| Compound | Symmetry | Case | Theory | Theoretical band gap [eV] | experiment |
|---|---|---|---|---|---|
| CsV4S8 | C2, monoclinic | - | r2SCAN | 0.19 | - |
| Ruddlesden-Popper Sr2TiO4 | - | r2SCAN-optimized structure | G0W0@r²SCAN | 3.79 | band gap 3.25 eV (powder, photoelectrochemical photocurrent spectrum) |
| CsV2Br8 | P-1, triclinic | - | HSE06 | 0.65 | - |
| Cu2MgSiS4 | Pmn21, orthorhombic | - | GW (G0W0@r²SCAN) | 3.23 | band gap 3.2 eV (orthorhombic) |
| Sr3V2O3S4 | P63, hexagonal | - | HSE06 | 2.04 | - |
| PtAs2 | Pa-3, cubic | r2SCAN-optimized structure | G0W0@PBE | 0.33 | band gap 0.5 eV (ceramic, thermal gap, approximate, resistivity vs temperature) |
| macedonite (PbTiO3) | - | r2SCAN-optimized structure | G0W0@PBE | 3.39 | - |
| Rb2NaCaF6 | Fm-3m | - | HSE06 | 0.15 | - |
| Ca5BiP2 | I4/mcm, tetragonal | - | HSE06 | 0.74 | - |
| NaTl3V2Cl9 | C2/m, monoclinic | - | HSE06 | 0.61 | - |
| rhombohedral Bi2Se3 | R-3m, rhombohedral | - | HSEsol | 0.77 | band gap 0.3 eV (rhombohedral, single crystal) |
| PtSe2 | P-3m1, trigonal | r2SCAN-optimized structure | G0W0@r²SCAN | 0.82 | PtSe2 (1T, P-3m1): band gap 0.62 eV (film, bilayer, scanning tunneling spectroscopy) |